First-principles data

At the DFT (PBE) level, orthorhombic CrN (space group Pmmn) shows a density ρ of 6.26 g/cm³, a formation energy ΔEcp relative to the most competing phases of 39 meV/atom, an E_coh of 5.17 eV per atom and a N(EF) of 0.17 per eV per atom. When CrN (NaCl type, Fm-3m) is measured, the cohesive energy is 5.14 eV per atom. When CrN (fcc, Fm-3m) is measured, the density is 6.12 g/cm³.
At the DFT (r2SCAN) level, Li2CuF4 (space group C2/c) shows a density ρ of 3.53 g/cm³, a formation energy ΔEcp relative to the most competing phases of 6 meV/atom and an E_coh of 4.10 eV per atom.
According to r2SCAN+rVV10, zinc-blende CdS (space group F-43m) (no spin) has a heat of formation of -0.8 eV per atom. Experiment gives CdS (F-43m) a formation enthalpy of -147.6 kJ/mol, or -0.7651 eV/atom (powder, 298 K, oxide melt drop solution calorimetry).
At the HSEsol level, PdSe2Br6 (space group C2/m) shows a magnetic moment of 0.0 μ_B/atom.